DFT results

crystal	space group	system	method	remark	result	lab value
CdHg3Zn2Te6	P3m1	-	SevenNet-l3i5 (machine-learned potential)	-	isotropic shear modulus μ (Hill approximation) 12.71 GPa; E_Hill 34.10 GPa; elastic constant C11 51.70 GPa; elastic constant C12 30.06 GPa; elastic constant C13 23.13 GPa; elastic constant C33 68.00 GPa	-
ZrNbAg2	Amm2	-	DFT-r2SCAN	-	density of states within about 0.2 eV of the Fermi energy 0.872 states/eV per atom; average Fermi velocity 3.472 10⁵ m/s	-
cubic HfO2	-	9 GPa	DFT-PBEsol	-	cell volume per atom 10 Å³ per atom	HfO2 (Fm-3m) at ambient pressure: volume = 11.15 Å³/atom (diffraction)
ordered W0.5Mo0.5Se2	P-6m2	(0001) in-plane biaxial strain of -3.6%, no out-of-plane cell relaxation	HSE06@PBE	doubtful: the step to a band edge, which was taken from another method's bands, may not hold here	computed lowest direct bandgap 2.075 eV	unstrained W0.5Mo0.5Se2 (alloy, P63/mmc): smallest direct gap = 1.6 eV (80 K, reflectance)
BaS2	C2/c	+3% (001) biaxial strain	DFT-PBEsol	-	static k value 10	-
cubic SrTiO3	Pm-3m	-1.6% biaxial strain in the (001) plane	DFT (LDA)	-	energy relative to the unstrained structure 8.695 meV per atom; ⟨σ∥⟩ (tension positive) -7.487 GPa	-
Fe3Co2Ni	P-3m1	+2.25% (0001) biaxial strain	PET-OMat-S (machine-learned potential)	-	energy relative to the unstrained structure 12.85 meV per atom; ⟨σ∥⟩ (tension positive) 7.779 GPa	-
clinoenstatite (MgSiO3)	P21/c	+3.38% shear strain between [010] and [001]	HSE06@PBE	-	computed band gap Eg 6.5 eV	unstrained MgSiO3 (enstatite, Pbca): band gap = 8.8 eV (300 K, normal-incidence specular reflectance)
ordered In0.5Ga0.5S	P-6m2	-	PBE+D3(BJ)	without LO-TO splitting	top zone-centre optical mode 333 1/cm	-
Si5GeN8	Cc	-2.4% uniaxial strain along [100]	DFT-PBEsol	-	electron band mass 0.51 m0	-
TaTi2VO8	Pmmm	lattice fixed to that of TaTi2NbO8	SCAN	-	density of states within about 0.4 eV of the Fermi energy 0.281 states/eV per atom; spin polarisation near the Fermi level 67.91 %; maximum site-projected spin moment 1.636 μ_B	-
PtAgPb	Imma	+1.5% shear deformation between [010] and [100]	DFT (LDA)	-	computed band gap Eg 0.0 eV	-
Ba2RuSnO6	P4/mmm	+1% uniaxial strain along [100]	DFT-PBE	-	lattice parameter c 4.083 angstrom; volumetric mass density 6.988 g cm⁻³; average distance from each atom to its closest neighbor 2.215 angstrom; minimum first-shell distance around O 2.041 angstrom; first-shell O bond distance (max.) 2.104 angstrom; mean ε_trans -0.229 %	-
LiBiHf2O6	Fm-3m	-	DFT-PBEsol	doubtful	harmonic mean of the directional hole effective masses 1.716 m0	-
FeCo9	P-6m2	-	DFT-PBE	-	lattice constant a 2.490 angstrom; lattice parameter c 20.29 angstrom; volumetric mass density 8.939 g cm⁻³; average distance from each atom to its closest neighbor 2.470 angstrom	-
Al3AsSb2	P3m1	+3% uniaxial strain along [11-20]	PET-OMat-S (machine-learned potential)	-	cell volume per atom 28 Å³ per atom	-